First-principles data

Cu4PtAl5 (space group P4/mmm, no. 123) / r2SCAN / lowest q = 0 optical phonon frequency ν_opt (minus sign if imaginary): 65.52 cm⁻¹
Al6P2AsSb3 (space group P3m1, no. 156) / PET-OMat-S (machine-learned potential) / cell volume per atom: 25.8 Å³/atom
Au2PdCuIn2 (space group C2, no. 5) / r2SCAN / computed Eg: 0.00 eV
Na6Al2As3P (space group Cm) / PBEsol (remark: doubtful) / low-frequency dielectric constant: 17.5
LiCdP (space group F-43m, no. 216), in the LiCdAs lattice / PBEsol / computed Eg: 0.30 eV; vs measured: unstrained LiCdP (half-Heusler, F-43m): band gap 1.3 eV
AlBP2 (space group R3m, no. 160), +2.4% [1-100]/[0001] shear strain / LDA / computed lowest direct bandgap: 1.520 eV
CdCuOS (space group P4/nmm), -0.75% biaxial strain in the (100) plane / optB88-vdW / N(E) within ~0.2 eV of EF: 0.359 states/eV per atom / E(ε) − E(0): 0.204 meV atom⁻¹ / average in-plane stress (tensile positive): -0.454 GPa
HfNbInAl (space group P4mm, no. 99) / PBEsol (remark: doubtful) / c-axis unscreened plasma energy: 3.723 eV / (ρλ)_c: 23.35 10⁻¹⁶ Ω m²
Cu3AgCl4 (space group I-42m), +1.6% biaxial strain in the (001) plane / PBEsol / lowest q = 0 optical phonon frequency ν_opt (minus sign if imaginary): 18.47 cm⁻¹
Sc2GeTe4 (space group R-3m, no. 166) / HLE17 / computed Eg: 0.00 eV
VSn2S3Se3 (space group R3, no. 146) / rev-vdW-DF2 (remark: without LO-TO splitting) / highest phonon wavenumber at q = 0 (without LO–TO splitting): 364 cm⁻¹
NiCo2GeSi2 (space group P4mm, no. 99) / r2SCAN (remark: without LO-TO splitting) / highest phonon wavenumber at q = 0 (without LO–TO splitting): 415 cm⁻¹
Mg2HfGeSe6 (space group R3, no. 146) / PET-OMAD-S (machine-learned potential) / E_form: -0.86 eV atom⁻¹
BaNiSn3 (space group I4mm, no. 107), (001) plane strained biaxially by +2%, remaining dimensions unchanged / PET-OMAD-S (machine-learned potential) (remark: without LO-TO splitting) / highest phonon wavenumber at q = 0 (without LO–TO splitting): 189 cm⁻¹
chalcopyrite CuAlSe2 (space group I-42d) / HSE06+D3(BJ) / computed Eg: 2.36 eV; vs measured: band gap 2.67 eV (295 K)
MgHg4SSe4 (space group R3m, no. 160) / PBEsol0 / cell volume per atom: 27.1 Å³/atom